| formula | space group | system | measured | method | workfunction [eV] |
|---|---|---|---|---|---|
| MoPt2-type VNi2(001) slab | - | 11.3 Å film | - | PBE | 4.89 |
| iron platinum | - | thin film exposing the (110) face, about 8 Å thick, with Ni for the outermost Fe | - | PBE | 5.03 |
| TaWS4 (tantalum tungsten sulfide) | Cm | free-standing 2D crystal, 1 layer | - | optB88-vdW | 6.08 |
| CoNiSi2 | Pmn21 | (100) surface, 7.9 Å film | - | PBE | 4.62 |
| PtCuAl2 intermetallic | P21 | (001) face, 4.8 Å film | - | PBEsol | 4.61 |
| AlSnN2Br(100) slab | I-4m2 | 3.7 Å film | - | PBEsol | 5.03 |
| TiMoN2 | P-3m1 | (10-10) surface, 7.4 Å film | - | PBE | 4.31 |
| indium bismuthide | - | thin film exposing the (100) face, about 10 Å thick, with As for the outermost Bi | - | PBE | 4.23 |
| mercury telluride(100) slab | I-4m2 | 8.8 Å film | HgTe (F-43m): work function = 5.9 eV | r2SCAN+rVV10 | 4.77 |
| CoPtNi | I4mm | (110) surface, 5.6 Å film | - | r2SCAN | 5.09 |
| PdNb2S6 (palladium niobium sulfide) | C2/m | free-standing 2D crystal, 1 layer | - | LDA | 5.86 |
| TiGeSi | C2/c | (001) surface, 10.9 Å film | - | PBE | 3.90 |
| TaVH (tantalum vanadium hydride) | Cm | (010) face, 6.4 Å film | - | PBEsol | 3.78 |
| PtNiGe2 | Pmc21 | (010) surface, 5.9 Å film | - | LDA | 4.99 |
| Zr3N2 (zirconium nitride) | R-3c | (0001) face, 7.9 Å film | - | PBE | 4.37 |
| ordered Si0.5Sn0.5(10-11) slab | R-3m | 10.7 Å film, hydrogen-capped | - | PBEsol | 4.02 |
| ordered PtCd0.5Zn0.5(110) slab | P4/mmm | 4.1 Å film | - | LDA | 4.74 |
| delafossite LaCuO2(10-10) slab | R-3m | 7.8 Å film | - | r2SCAN+D4 | 3.74 |
| PdNiSi (palladium nickel silicide) | P3m1 | (11-20) face, 4.0 Å film | - | LDA | 4.69 |
| magnesium iodide | - | Cu substitutional on Mg (Cu_{Mg}) in a sheet, 1 in 12 | - | AM05 | 5.87 |
| Cu | Fm-3m | (110) surface, 6.3 Å film | work function = 4.48 eV (single crystal, (110) face, photoelectric yield) | PBEsol | 4.46 |
| RuIrSi2 (ruthenium iridium silicide) | - | thin film exposing the (110) face, about 15 Å thick, with Ni for the outermost Ru | - | rev-vdW-DF2 | 5.08 |
| titanium monosilicide(010) slab | Cmmm | 8.4 Å film | - | PBE | 3.60 |
| rutile vanadium dioxide(001) slab | - | 5.4 Å film | VO2 (P21/c): work function = 4.81 eV | WC | 4.96 |